Computed values

Task: estimate the HSE result for a random alloy of As0.2Sb1.8Te3 in R-3m.
Answer: computed band gap 0.44 eV

Task: estimate the HSE result for a random alloy of CaV0.625Sn0.375O3 in Pnma.
Answer: computed band gap 2.33 eV

Task: estimate the r²SCAN result for Ba₃O₁₂SrTi₄ in #107.
Answer: computed band gap 2.24 eV

Q: What does HSE give for a configurationally random alloy of GdAlₓGa₁₋ₓO₃ (x = 0.125) in #62?
A: The computed band gap is 5.91 eV.

Q: What does HSE give for a configurationally random alloy of ZnGe(As₁₋ₓPₓ)₂ (x = 0.625) in #122?
A: The computed band gap is 1.73 eV.

Task: estimate the r²SCAN result for O₆Rh₂W in #136.
Answer: computed band gap 0.00 eV

Task: estimate the r2SCAN+rVV10 result for Au₄Bi₅Sn in #12.
Answer: computed band gap 0.00 eV

Task: estimate the HSE result for a random alloy of V0.75Ti0.25O2 in C2/m.
Answer: computed band gap 1.92 eV

Task: estimate the r2SCAN+rVV10 result for Ge₆Se₈Sn in #148.
Answer: computed band gap 0.57 eV

Q: What does HSE give for a random alloy of Sc0.75Cr0.25N in Fm-3m?
A: The computed band gap is 1.32 eV.

Task: estimate the r2SCAN+rVV10 result for Cl₇Hg₃Rb in #12.
Answer: computed band gap 2.61 eV

Q: What does HSE give for a configurationally random alloy of GdTiₓAl₁₋ₓO₃ (x = 0.375) in #62?
A: The computed band gap is 2.37 eV.

Q: What does HSE give for a configurationally random alloy of Y₂Mo₀.₅Mn₁.₅O₇ in #227?
A: The computed band gap is 1.10 eV.

Task: estimate the HSE result for a configurationally random alloy of GdTiₓAl₁₋ₓO₃ (x = 0.875) in #62.
Answer: computed band gap 2.11 eV

Q: What does r²SCAN give for pyrochlore gadolinium stannate?
A: The computed band gap is 3.61 eV.
As measured, it has a band gap of 4.9 eV (experimental value quoted from Pei et al.).

Q: What does HSE give for a configurationally random alloy of GdTiₓAl₁₋ₓO₃ (x = 0.5) in #62?
A: The computed band gap is 2.25 eV.